{"compound": "Ga2ScPO7", "space_group": "Cm, #8", "method": "LDA", "min. P–1NN distance [angstrom]": 1.522, "d_max from P to its first coordination shell [angstrom]": 1.561}
{"compound": "In2ZnSiO6", "space_group": "P-6m2, #187", "method": "PBEsol", "mean atomic volume [Å³ per atom]": 11.6}
{"compound": "HgMgSeTe", "space_group": "R3m, #160", "system": "under uniaxial strain of -1.5% in the [1-100] direction", "method": "PBEsol", "mean atomic volume [Å³ per atom]": 30.3}
{"compound": "InAl5Sb6", "space_group": "P31m, #157", "method": "PBEsol", "effective mass of electrons [m_e]": 0.15}
{"compound": "Co16Cr6Ge7", "space_group": "Fm-3m, #225", "method": "PBE", "ΔHf [eV per atom]": 0.04}
{"compound": "GaInTe2", "space_group": "R3m, #160", "method": "PBE+D3(BJ)", "bulk elastic modulus [GPa]": 25}
{"compound": "Cu2ClI", "space_group": "P3m1, #156", "method": "GFN1-xTB (tight binding)", "computed lowest direct bandgap [eV]": 1.912}
{"compound": "HgO", "space_group": "P3221", "method": "r2SCAN+D3(BJ)", "computed lowest direct bandgap [eV]": 1.553}
{"compound": "L11 CuNi", "method": "PBEsol", "remark": "doubtful", "average DOS within approximately ±0.2 eV of the Fermi level [states/eV per atom]": 0.860}
{"compound": "Li2KBN2", "space_group": "I4/mmm, #139", "system": "under biaxial strain of +0.5% in the (110) plane", "method": "LDA", "out-of-plane strain normal to (110) [%]": -0.157}
{"compound": "ReSnS2Se2", "space_group": "P3m1, #156", "method": "rev-vdW-DF2", "mean atomic volume [Å³ per atom]": 21.5}
{"compound": "Hg8S5Se3", "space_group": "P3m1", "system": "-0.8% uniaxial strain along [0001]", "method": "PBEsol", "average lateral strain [%]": 0.258}
{"compound": "α-NiS", "system": "under biaxial strain of +1.2% in the (0001) plane", "method": "r2SCAN", "remark": "without LO-TO splitting", "maximum zone-center phonon frequency (no LO-TO splitting) [cm-1]": 291, "observed": "unstrained NiS (R3m): highest zone-centre phonon = 370 cm⁻¹ (Raman)"}
{"compound": "PbCl2", "system": "free-standing 2D crystal, biaxially strained in plane by +3%", "method": "PBEsol", "mean nearest-neighbour (NN) spacing [angstrom]": 2.913, "out-of-plane distance between the outermost atoms [angstrom]": 2.812, "min. Pb–1NN distance [angstrom]": 2.913, "d_max from Pb to its first coordination shell [angstrom]": 2.913}
{"compound": "Sc3SnGe", "space_group": "Pm-3m", "method": "AM05", "mean atomic volume [Å³ per atom]": 24.4}
{"compound": "SnMg3O4", "space_group": "C2/m, #12", "system": "same cell size and shape as Mg3ZnO4", "method": "vdW-DF-C09", "computed lowest direct bandgap [eV]": 1.079}
{"compound": "GeSi13", "space_group": "R3, #146", "method": "GFN1-xTB (tight binding)", "effective mass of electrons [m_e]": 0.39}
{"compound": "Cd3SSe2", "space_group": "P-3m1, #164", "method": "LDA", "mean atomic volume [Å³ per atom]": 21.1}
{"compound": "Nb2S2SeTe", "space_group": "P3m1", "method": "PBE", "average DOS within approximately ±0.2 eV of the Fermi level [states/eV per atom]": 1.019}
{"compound": "MoW2TaN4", "space_group": "P3m1, #156", "method": "PBE", "average DOS within approximately ±0.2 eV of the Fermi level [states/eV per atom]": 0.711}
{"compound": "As2Sr2CaCu2O8", "space_group": "I4/mmm, #139", "method": "PBE+D3(BJ)", "average DOS within approximately ±0.4 eV of the Fermi level [states/eV per atom]": 0.184}
{"compound": "SnCr3O8", "space_group": "C2/m, #12", "method": "MACE-MPA-0 (machine-learned potential)", "softest optical mode frequency at q = 0 (negative if unstable) [cm-1]": 116.8}
{"compound": "ZrCrCN", "space_group": "P4/mmm, #123", "method": "PBEsol", "remark": "not the ground state", "average DOS within approximately ±0.2 eV of the Fermi level [states/eV per atom]": 0.569, "Fermi-surface average of vF [10⁵ m/s]": 3.403, "spin polarisation of the electronic states near the Fermi level [%]": 58.53, "largest on-site spin moment [μB]": 2.292}
{"compound": "Al3In", "space_group": "I4/mmm", "system": "-2% biaxial strain in the (001) plane", "method": "LDA", "remark": "doubtful: the k-mesh, or the interpolation on it, may be too coarse", "mean atomic volume [Å³ per atom]": 18.1}
{"compound": "WSe3", "space_group": "P4/mbm, #127", "method": "PBE+D3(BJ)", "unit cell dimension a [angstrom]": 11.80, "length of lattice vector c [angstrom]": 3.851, "mass per unit volume [g/cc]": 5.210, "mean nearest-neighbour (NN) spacing [angstrom]": 2.310, "min. Se–1NN distance [angstrom]": 2.267, "d_max from Se to its first coordination shell [angstrom]": 2.437}
{"compound": "Ga2MgGeN4", "space_group": "Pmm2, #25", "method": "PBEsol+D3", "arithmetic mean of the Voigt and Reuss shear moduli [GPa]": 82.15, "Hill-averaged Young's modulus [GPa]": 210.4}
{"compound": "Zn2SSe", "space_group": "P3m1", "system": "+2% uniaxial strain along [11-20]", "method": "SevenNet-0 (machine-learned potential)", "remark": "without LO-TO splitting", "maximum zone-center phonon frequency (no LO-TO splitting) [cm-1]": 260}
{"compound": "HfVCSi", "space_group": "R3m", "method": "PET-OMat-S (machine-learned potential)", "bulk elastic modulus [GPa]": 163}
{"compound": "Hf2ZrTiSe8", "space_group": "P-3m1", "system": "-1.2% biaxial strain in the (0001) plane", "method": "rev-vdW-DF2", "average DOS within approximately ±0.4 eV of the Fermi level [states/eV per atom]": 0.219, "strain-induced change in total energy [meV atom⁻¹]": 2.992, "mean in-plane stress σ∥ (positive = tensile) [GPa]": -1.572}
{"compound": "AlRu2Mo", "space_group": "Fm-3m, #225", "method": "PBE", "mean atomic volume [Å³ per atom]": 14.3}
{"compound": "α-Fe", "method": "r2SCAN", "magnetization M [Bohr magnetons per atom]": 2.65, "observed": "saturation moment per atom = 2.22 μB (bulk)"}
{"compound": "TiSi2O6", "space_group": "C2, #5", "method": "PBE", "ΔHf [eV per atom]": -2.82}